Calculated properties

Task: estimate the HSE06 result for BaMn2Sb2 (I4/mmm).
Answer: calculated bandgap 0.84 eV
Measurements on it find a band gap of 0.41 eV (tetragonal ThCr2Si2-type, four-probe electrical resistivity).

Q: What does r2SCAN+rVV10 give for CsPb3Bi (I4mm)?
A: The calculated bandgap is 0.00 eV.

Q: What does HSE06 give for SrNb2O6 (Pnma)?
A: The calculated bandgap is 4.48 eV.
In experiments on SrNb2O6 (P21/c), the band gap is 4.18 eV (powder, UV-vis diffuse reflectance absorption edge).

Q: What does rev-vdW-DF2 give for NaHgF3 (Pnma)?
A: The calculated bandgap is 1.13 eV.

Q: What does HSE06 give for GaCr4Se8 (F-43m)?
A: The calculated bandgap is 0.00 eV.

Task: estimate the rev-vdW-DF2 result for TiS3 (P21/m).
Answer: calculated bandgap 0.26 eV
As measured, TiS3 (P21/m) has a band gap of 0.9 eV (77 K, photocurrent spectroscopy).

Q: What does HSE06 give for Ga8O5(BO4)(BO3)3 (Cm)?
A: The calculated bandgap is 4.80 eV.
Experiment gives Ga8O5(BO4)(BO3)3 (C2/m) a band gap of 4.46 eV (powder, hydrothermal synthesis).

Task: estimate the DD-r2SCANH with spin-orbit coupling result for 1T-HfS2 (P-3m1).
Answer: calculated bandgap 1.76 eV
In experiments on it, the band gap is 1.96 eV (indirect).

Task: estimate the HSE06 result for YSb3Se6 (P21/m).
Answer: calculated bandgap 1.28 eV

Task: estimate the HSE06 result for NdSiBr (P-3m1) (remark: 4f levels left out).
Answer: calculated bandgap 0.00 eV

Task: estimate the HSE06 result for YNbNi2Sn2 (R3m).
Answer: calculated bandgap 0.62 eV

Q: What does HSE06 give for Hf3GeO8 (I-42m)?
A: The calculated bandgap is 6.38 eV.

Q: What does HSE06+D3 give for CaSeO4 (I41/a)?
A: The calculated bandgap is 6.03 eV.

Task: estimate the HSE06 result for Mg2InN (Pmmn).
Answer: calculated bandgap 0.00 eV

Q: What does r²SCAN give for Sc8As4S3 (C2/m)?
A: The calculated bandgap is 0.00 eV.

Task: estimate the HSE06 result for Zn2SbI (I-42d).
Answer: calculated bandgap 2.01 eV

Q: What does HSEsol give for ZrSnO4 (Cmmm)?
A: The calculated bandgap is 4.00 eV.

Task: estimate the HSE06 result for CdAlBiTe (R3m) (remark: without spin-orbit coupling).
Answer: calculated bandgap 0.58 eV

Task: estimate the HSE06 result for As2Te3 (P21/c).
Answer: calculated bandgap 1.10 eV
In the lab, it shows a band gap of 1.0 eV.

Q: What does r²SCAN give for Ho5CuS4 (I4/m) (remark: 4f levels left out)?
A: The calculated bandgap is 0.00 eV.

Task: estimate the DD-RSH-CAM with spin-orbit coupling result for Pb2YSbO6 (C2/c).
Answer: calculated bandgap 4.35 eV

Q: What does r2SCAN+rVV10 give for ordered InSb0.75As0.25 (I-42m)?
A: The calculated bandgap is 0.00 eV.

Task: estimate the r2SCAN+U result for K2Cr4O13 (Pc).
Answer: calculated bandgap 2.18 eV

Q: What does HSE06 give for La6WO12 (R-3)?
A: The calculated bandgap is 4.72 eV.